First-principles data

When platinum monogermanide (F-43m) is calculated with DFT (PBE), the average volume per atom is 22.2 Å³ per atom. Experiment gives PtGe (Pnma) a volume of 16.08 Å³/atom (diffraction).

When LaTi3Si4 (Pm) (-3.6% biaxial strain in the (010) plane) is calculated with DFT (r2SCAN), the average volume per atom is 17.0 Å³ per atom.

When In3Sc5N8 (P3m1) is calculated with PET-OMAD-S+D3(BJ) (machine-learned potential), the average volume per atom is 13.4 Å³ per atom.

We ran DFT (PBEsol) on AsRuO3 (R3m) (+0.8% biaxial strain in the (0001) plane) and found that its average volume per atom is 12.8 Å³ per atom.

When platinum disulfide (P-3m1) is calculated with rVV10, the average volume per atom is 19.1 Å³ per atom. As measured, PtS2 (P-3m1) has a volume of 18.26 Å³/atom (diffraction).

We ran GFN1-xTB (tight binding) on copper(I) chloride (Pm-3m) and found that its average volume per atom is 15.7 Å³ per atom. As measured, CuCl (P63mc) has a volume of 21.25 Å³/atom (diffraction).

When FeSi-type AuBe is calculated with TPSS, the average volume per atom is 12.9 Å³ per atom. In experiments on it, the volume is 12.71 Å³/atom (diffraction).

We ran SevenNet-l3i5 (machine-learned potential) on AgAuCd2Bi2 (R3m) (-0.5% (0001) biaxial strain) and found that its average volume per atom is 26.1 Å³ per atom.

When SnHg2Zn2S5 (Imm2) is calculated with DFT (r2SCAN), the average volume per atom is 23.8 Å³ per atom.

We ran DFT (PBE) on rock-salt lithium fluoride (+1% [001] uniaxial strain) and found that its average volume per atom is 8.4 Å³ per atom. When unstrained LiF (Fm-3m) is measured, the volume is 8.17 Å³/atom (diffraction).

When α-sodium azide (under an applied pressure of 4.5 GPa) is calculated with DFT (PBEsol), the average volume per atom is 12.1 Å³ per atom.

When GeSi4C5 (I-4m2) is calculated with PET-MAD-S 1.6 (machine-learned potential), the average volume per atom is 10.7 Å³ per atom.